formula & space group & measured & theory & electron-phonon coupling constant \\
\hline
molybdenum & Im$\bar{3}$m, cubic & electron–phonon coupling constant = 0.41 (by McMillan's formula, inverted McMillan formula from Tc and the Debye temperature) & linear response in r2SCAN & 0.43 \\